[r²SCAN] Cd2AuGaO4 (P-3m1): max. atomic moment = 0.09 Bohr magnetons, magnetization = 0.02 T, modulus of the electron spin polarization P(E_F) = 73 %, energy gain of the FM state over the most stable alternative spin configuration = 4.5 meV per magnetic atom
[r2SCAN+U+rVV10] CsMnBrCl3 (R3): max. atomic moment = 3.81 Bohr magnetons, magnetization = 0.25 T, energy gain of the FM state over the most stable alternative spin configuration = 26 meV per magnetic atom
[r2SCAN+rVV10] TlMn3O6 (C2/m): max. atomic moment = 3.16 Bohr magnetons, magnetization = 0.00 T, energy gain of the FM state over the most stable alternative spin configuration = -47 meV per magnetic atom
[PBE] ScMnGe (P-62m): max. atomic moment = 2.31 Bohr magnetons, magnetization = 0.51 T, modulus of the electron spin polarization P(E_F) = 40 %, energy gain of the FM state over the most stable alternative spin configuration = 6 meV per magnetic atom
[PBE] CrVO(PO4) (C2/c): max. atomic moment = 2.28 Bohr magnetons, magnetization = 0.00 T, energy gain of the FM state over the most stable alternative spin configuration = -167.5 meV per magnetic atom
[r²SCAN] MnZnAs (P4/nmm): max. atomic moment = 3.76 Bohr magnetons, magnetization = 0.00 T, modulus of the electron spin polarization P(E_F) = 0.0 %, energy gain of the FM state over the most stable alternative spin configuration = -4.7 meV per magnetic atom
[r2SCAN+rVV10] MnRh2TeSe3 (R-3m): max. atomic moment = 4.08 Bohr magnetons, magnetization = 0.00 T, energy gain of the FM state over the most stable alternative spin configuration = -91 meV per magnetic atom
[PBE] Ti2Si (Fm-3m): max. atomic moment = 0.15 Bohr magnetons, magnetization = 0.09 T, modulus of the electron spin polarization P(E_F) = 8 %
[r2SCAN+rVV10] NiMn2Se3 (P63/mcm) (remark: the magnetic order is undecided): max. atomic moment = 4.30 Bohr magnetons
[r2SCAN+rVV10] CsK2Cu2Cl7 (Cmce): max. atomic moment = 0.52 Bohr magnetons, magnetization = 0.00 T, energy gain of the FM state over the most stable alternative spin configuration = -97 meV per magnetic atom
[r2SCAN+rVV10] Na2Ti3Br8 (R-3m): max. atomic moment = 1.56 Bohr magnetons, magnetization = 0.07 T, energy gain of the FM state over the most stable alternative spin configuration = -22 meV per magnetic atom
[r²SCAN] LiFe4Se4 (Cmm2): max. atomic moment = 3.32 Bohr magnetons, magnetization = 0.00 T
[r²SCAN] Co2OsPd2 (P63/mmc): max. atomic moment = 2.01 Bohr magnetons, magnetization = 0.00 T, modulus of the electron spin polarization P(E_F) = 0.0 %, energy gain of the FM state over the most stable alternative spin configuration = -52.8 meV per magnetic atom
[r2SCAN+U] FeO(OH) (I4/m): max. atomic moment = 3.88 Bohr magnetons, magnetization = 0.00 T, energy gain of the FM state over the most stable alternative spin configuration = -194 meV per magnetic atom [observed: FeO(OH) (Pnma): ordered moment = 3.8 μB (powder, for Fe, quoted from Bocquet and Kennedy); FeO(OH) (α, goethite, Pnma): saturation magnetisation = 0.0025 T (298 K, approximate, weak ferromagnetism of antiferromagnet)]
[PBE] MnCo (Pm-3m): max. atomic moment = 2.77 Bohr magnetons, magnetization = 2.02 T, modulus of the electron spin polarization P(E_F) = 83 %, energy gain of the FM state over the most stable alternative spin configuration = 60 meV per magnetic atom
[r2SCAN+U] GaV2O5 (Cc): max. atomic moment = 1.44 Bohr magnetons, magnetization = 0.43 T, energy gain of the FM state over the most stable alternative spin configuration = 3 meV per magnetic atom
[r²SCAN] Cs2FeCrS4 (Imm2): max. atomic moment = 3.59 Bohr magnetons, magnetization = 0.37 T
[r2SCAN+U] K2MoTeF5 (P-1): max. atomic moment = 1.06 Bohr magnetons, magnetization = 0.00 T, energy gain of the FM state over the most stable alternative spin configuration = -4 meV per magnetic atom
[r²SCAN] FeAlO2(OH)2 (Fdd2): max. atomic moment = 3.80 Bohr magnetons, magnetization = 0.00 T, energy gain of the FM state over the most stable alternative spin configuration = -200 meV per magnetic atom
[PBE] Fe2MnSi (P4/mmm): max. atomic moment = 2.18 Bohr magnetons, magnetization = 1.49 T, modulus of the electron spin polarization P(E_F) = 2 %, energy gain of the FM state over the most stable alternative spin configuration = 68 meV per magnetic atom [observed: Fe2MnSi (L21, Fm-3m): saturation moment per atom = 0.44 μB (spontaneous magnetisation at 4.2 or 5 K)]
[r²SCAN] Gd5O4(SeO3)2Br3 (C2/m) (remark: the magnetic order is undecided): max. atomic moment = 6.87 Bohr magnetons, magnetization = 0.00 T, energy gain of the FM state over the most stable alternative spin configuration = -3 meV per magnetic atom
[r2SCAN+U] tungsten(III) chloride (Pm-3m): max. atomic moment = 1.90 Bohr magnetons, magnetization = 0.00 T, energy gain of the FM state over the most stable alternative spin configuration = -171.1 meV per magnetic atom
[PBE] L12 FePd3 (Pm-3m): max. atomic moment = 3.35 Bohr magnetons, magnetization = 0.85 T, modulus of the electron spin polarization P(E_F) = 48 %, energy gain of the FM state over the most stable alternative spin configuration = 49.2 meV per magnetic atom [observed: ordered moment = 2.73 μB (ordered AuCu3 type, for Fe), saturation moment per atom = 0.975 μB (Cu3Au type (L1_2))]
[r²SCAN] lithium ferrite (F-43m): max. atomic moment = 3.86 Bohr magnetons, magnetization = 1.20 T, energy gain of the FM state over the most stable alternative spin configuration = -191 meV per magnetic atom [observed: LiFe5O8 (P4332): saturation magnetisation = 0.39 T (saturation)]
[r²SCAN] Ni2MnS2 (P-3m1): max. atomic moment = 4.15 Bohr magnetons, magnetization = 0.52 T, modulus of the electron spin polarization P(E_F) = 68 %, energy gain of the FM state over the most stable alternative spin configuration = 34 meV per magnetic atom
[r²SCAN] Fe3Co4Ga (R-3m): max. atomic moment = 3.06 Bohr magnetons, magnetization = 1.91 T, modulus of the electron spin polarization P(E_F) = 100 %, energy gain of the FM state over the most stable alternative spin configuration = 85 meV per magnetic atom
[r2SCAN+U+rVV10] RbCo2O3 (Cc): max. atomic moment = 2.72 Bohr magnetons, magnetization = 0.14 T, energy gain of the FM state over the most stable alternative spin configuration = -137.4 meV per magnetic atom
[r2SCAN+U] WMoF6 (Fm-3m): max. atomic moment = 1.74 Bohr magnetons, magnetization = 0.00 T, energy gain of the FM state over the most stable alternative spin configuration = -104 meV per magnetic atom
[r2SCAN+U] vanadium(III) oxyfluoride (Cm): max. atomic moment = 1.53 Bohr magnetons, magnetization = 0.71 T, energy gain of the FM state over the most stable alternative spin configuration = 22 meV per magnetic atom
[r2SCAN+U] CoMn2OsO6 (P1): max. atomic moment = 3.96 Bohr magnetons, magnetization = 0.11 T, energy gain of the FM state over the most stable alternative spin configuration = -11 meV per magnetic atom
[r2SCAN+U] NiNb2O6 (P42/mnm): max. atomic moment = 1.70 Bohr magnetons, magnetization = 0.00 T, energy gain of the FM state over the most stable alternative spin configuration = -4.2 meV per magnetic atom
[r²SCAN] Mn3CuAl4 (I4/mmm) (remark: the magnetic order is undecided): max. atomic moment = 3.04 Bohr magnetons, magnetization = 0.00 T, modulus of the electron spin polarization P(E_F) = 0.0 %, energy gain of the FM state over the most stable alternative spin configuration = -18 meV per magnetic atom